Task: estimate the AM05 result for LiPd2Si (space group Fm-3m).
Answer: electronic DOS in a window of about ±0.2 eV centered on the Fermi energy 0.417 states/eV per atom, Fermi velocity averaged over the Fermi surface 7.653 10⁵ m/s, VRH shear modulus G 48.65 GPa, VRH Young's modulus 132.4 GPa, elastic constant C11 186.6 GPa and elastic constant C12 145.4 GPa

Q: What does DFT (r2SCAN) give for ZrNbO4 (space group P4/mmm) (+2.4% uniaxial strain along [001])?
A: The electronic DOS in a window of about ±0.2 eV centered on the Fermi energy is 0.767 states/eV per atom, the strain energy Es is 8.333 meV per atom and the longitudinal stress in uniaxial tension (+) or compression (−) is 10.79 GPa.

Q: What does r2SCAN+rVV10 give for a free-standing 2D crystal of WReSe4 (+1.2% in-plane biaxial strain)?
A: The electronic DOS in a window of about ±0.2 eV centered on the Fermi energy is 0.331 states/eV per atom.

Q: What does DFT-PBEsol give for rhombohedral ordered CdS0.5Se0.5 (space group R-3m) (remark: doubtful)?
A: The electronic DOS in a window of about ±0.2 eV centered on the Fermi energy is 0.123 states/eV per atom.

Task: estimate the DFT-PBE result for rhombohedral In2NAs (space group R3m) (under biaxial strain of -0.8% in the (0001) plane).
Answer: electronic DOS in a window of about ±0.2 eV centered on the Fermi energy 0.149 states/eV per atom, strain energy Es 1.208 meV per atom and direction-averaged in-plane stress σip (positive for tension) -0.978 GPa

Task: estimate the optB86b-vdW result for hexagonal WPCl (space group P-6m2).
Answer: electronic DOS in a window of about ±0.2 eV centered on the Fermi energy 0.640 states/eV per atom

Task: estimate the DFT (r2SCAN) result for Sc3RuC4 (space group Immm) (-3% biaxial strain in the (001) plane).
Answer: electronic DOS in a window of about ±0.2 eV centered on the Fermi energy 0.295 states/eV per atom

Task: estimate the DFT (r2SCAN) result for ZrTiGeSi3 (space group C2) (-3% biaxial strain in the (001) plane, other dimensions held).
Answer: electronic DOS in a window of about ±0.2 eV centered on the Fermi energy 0.327 states/eV per atom

When unstrained Mn3Ga (I4/mmm) is measured, the ordered moment is 3 μB (powder, for Mn, neutron diffraction).
Q: What does DFT-PBE give for D022 Mn3Ga (uniaxial strain ε = +2% along [100])?
A: The electronic DOS in a window of about ±0.2 eV centered on the Fermi energy is 0.716 states/eV per atom, the Fermi velocity averaged over the Fermi surface is 3.126 10⁵ m/s, the DOS spin polarization near EF is -51.66 % and the highest spin moment of any atom is 3.167 μB.

Q: What does rev-vdW-DF2 give for rhombohedral Pb4C3Ge (space group R3m)?
A: The electronic DOS in a window of about ±0.2 eV centered on the Fermi energy is 0.224 states/eV per atom.

Task: estimate the DFT-PBEsol result for hexagonal LaMoGe3 (space group P63/mmc) (fixed LaCrGe3 cell).
Answer: electronic DOS in a window of about ±0.2 eV centered on the Fermi energy 0.376 states/eV per atom

Q: What does DFT-PBE give for rhombohedral ZrMoN2 (space group R-3m) (sheared by +6.75% between the [0001] and [11-20] axes)?
A: The electronic DOS in a window of about ±0.2 eV centered on the Fermi energy is 0.555 states/eV per atom, the strain energy Es is 29.96 meV per atom and the shear stress σs is 12.65 GPa.

Q: What does DFT-PBE give for AuIn2Sn2 (space group Aea2) (+4.5% biaxial strain in the (001) plane)?
A: The electronic DOS in a window of about ±0.2 eV centered on the Fermi energy is 0.382 states/eV per atom.

Q: What does DFT (r2SCAN) give for cubic Li2RhIn (space group F-43m)?
A: The electronic DOS in a window of about ±0.2 eV centered on the Fermi energy is 0.343 states/eV per atom and the Fermi velocity averaged over the Fermi surface is 7.906 10⁵ m/s.

Q: What does TPSS give for hexagonal MoN (molybdenum mononitride) (space group P-62m)?
A: The electronic DOS in a window of about ±0.2 eV centered on the Fermi energy is 0.815 states/eV per atom.

Task: estimate the RPBE result for hexagonal CoPtAl6 (space group P-6m2).
Answer: electronic DOS in a window of about ±0.2 eV centered on the Fermi energy 0.388 states/eV per atom

Task: estimate the DFT-PBEsol result for a free-standing 2D crystal of IrO2 (iridium oxide).
Answer: electronic DOS in a window of about ±0.2 eV centered on the Fermi energy 0.839 states/eV per atom

Task: estimate the DFT-PBE result for tetragonal PtCuAl3 (space group I4mm).
Answer: electronic DOS in a window of about ±0.2 eV centered on the Fermi energy 0.300 states/eV per atom

Task: estimate the rev-vdW-DF2 result for HfTiNb2Si4 (space group Pm) (-1.5% biaxial strain in the (100) plane).
Answer: electronic DOS in a window of about ±0.2 eV centered on the Fermi energy 0.471 states/eV per atom

Q: What does RPBE give for monoclinic WCrB8 (space group C2/m)?
A: The electronic DOS in a window of about ±0.2 eV centered on the Fermi energy is 0.115 states/eV per atom.

Task: estimate the DFT-PBEsol result for PtGe3Se3Te (space group P4/mmm) (+1% uniaxial strain along [110]) (remark: doubtful).
Answer: electronic DOS in a window of about ±0.2 eV centered on the Fermi energy 0.250 states/eV per atom

Task: estimate the DFT-PBEsol result for CoNiCuGa (space group F-43m).
Answer: electronic DOS in a window of about ±0.2 eV centered on the Fermi energy 1.213 states/eV per atom, Fermi velocity averaged over the Fermi surface 2.294 10⁵ m/s, DOS spin polarization near EF -58.64 % and highest spin moment of any atom 0.840 μB

Task: estimate the DFT-PBE result for tetragonal CuCo7 (space group P4/mmm) (under biaxial strain of -1.5% in the (001) plane).
Answer: electronic DOS in a window of about ±0.2 eV centered on the Fermi energy 1.135 states/eV per atom, DOS spin polarization near EF -72.82 %, highest spin moment of any atom 1.650 μB, strain energy Es 3.677 meV per atom and direction-averaged in-plane stress σip (positive for tension) -3.709 GPa

Q: What does PW91 give for trigonal Ir2Si3 (space group P-3m1)?
A: The electronic DOS in a window of about ±0.2 eV centered on the Fermi energy is 0.236 states/eV per atom.